Computed values

Within GGA-PBEsol, a 2D sheet of ordered WTe0.75S1.25 is found to have a calculated band gap Eg of 0.0 eV.

Within HSE06@PBE, ordered BeCd0.5Zn0.5Te1.5Se0.5(010) (space group Cm) (film thickness 4.1 Å) is found to have a calculated band gap Eg of 3.4 eV.

Within r2SCAN+rVV10, ordered HfSnSe1.5S2.5 (space group Cm) is found to have a calculated band gap Eg of 0.0 eV.

Within LDA, ordered Ge0.5Si0.5O2(010) (space group Cmmm) (film thickness 12.4 Å) is found to have a calculated band gap Eg of 2.0 eV.

Experiment gives RuGe (P213) a band gap of 0.15 eV (B20 cubic, ceramic, electrical resistivity). Within WC, FeSi-type RuGe (remark: doubtful: the gap is so narrow that the bands may be crossed or inverted) is found to have a calculated band gap Eg of 0.1 eV.

Within vdW-DF-cx, ordered Ta0.5Nb0.5C(10-10) (space group R-3m) (film thickness 5.5 Å) is found to have a calculated band gap Eg of 0.0 eV.

In experiments on Al2O3 (C2/m), the band gap is 7.4 eV (θ). theta-Al2O3 was studied in PBE+D3, where its calculated band gap Eg equals 4.6 eV.

ordered Ta0.5Nb0.5Se4 (space group P422) was studied in r²SCAN, where its calculated band gap Eg equals 0.0 eV.